Crystal, Symmetry, Functional, Remark, ΔEf [eV per atom], measured
Na₃Li₃Sb₂, "P3m1, trigonal", RPBE, -, -0.49, -
BaSrTi2O6, Pm, DFT-r2SCAN, doubtful: it includes the strain energy of another functional's geometry, -3.45, -
PtFe, "R3̄m, rhombohedral", DFT-PBEsol, not the ground state, 0.01, PtFe (P4/mmm): formation enthalpy = -45.9 kJ/mol (give or take 0.02)
ReNBr, "P6̄m2, hexagonal", MACE-MPA-0 (machine-learned potential), doubtful: it includes the strain energy of another functional's geometry, 0.76, -
GeC, "P6₃/mmc, hexagonal", PET-OMAD-S (machine-learned potential), doubtful: it includes the strain energy of another functional's geometry, 1.31, -
HfSiC₂, "P3m1, trigonal", PET-OMAD-S (machine-learned potential), -, -0.06, -
TaWMoAl, "F4̄3m, cubic", DFT (LDA), -, 0.08, -
Ni₂NCl, "P3m1, trigonal", RPBE, -, 0.13, -
Bi₄PO₄Cl, "C2/m, monoclinic", DFT-PBE, -, -0.90, -
Pb₅S₂Se₂Te, "R3̄m, rhombohedral", PET-OMat-S (machine-learned potential), -, -0.52, -
Al₅PAs₂Sb₂, "Cm, monoclinic", PET-MAD-S 1.6 (machine-learned potential), -, -0.46, -
Li₄PbSe₂I₂, "P4/mmm, tetragonal", PET-MAD-S 1.6 (machine-learned potential), -, -1.19, -
KTiSSe, "Pmm2, orthorhombic", DFT-PBEsol, doubtful: it includes the strain energy of another functional's geometry, -1.03, -
BaPd2CTe, P4mm, PET-MAD-S 1.6 (machine-learned potential), -, -0.15, -
Ta₂MoC₃, "I4/mmm, tetragonal", DFT-PBE, -, -0.40, -
GeGa₄Te₇, "P3̄m1, trigonal", PBE+D3, doubtful: it includes the strain energy of another functional's geometry, -0.19, -
Sc4In3GaN8, Pm, DFT-PBEsol, -, -0.97, -
K₆O₂BrI, "P4/mmm, tetragonal", DFT-r2SCAN, doubtful: it includes the strain energy of another functional's geometry, -1.51, -
CsRbW4S12, F-43m, DFT (LDA), doubtful: it includes the strain energy of another functional's geometry, -0.54, -
cubic NaNbO₃, -, WC, doubtful: it includes the strain energy of another functional's geometry, -2.56, "NaNbO3 (orthorhombic perovskite, Pbcm): formation enthalpy = -1299 kJ/mol (powder, 298 K, oxide melt solution calorimetry with thermochemical cycle)"
AgTiCo6C2, P4/mmm, DFT-PBE, doubtful: it includes the strain energy of another functional's geometry, -0.05, -
Sc₃Co₅B₂, "P4/mbm, tetragonal", DFT-PBE, -, -0.51, -
YScAl2O6, P-3m1, MACE-MPA-0+D3(BJ) (machine-learned potential), -, -3.46, -
Eu₃Fe₂Rh₆B₆, "Fmmm, orthorhombic", PBE+U, -, -0.47, -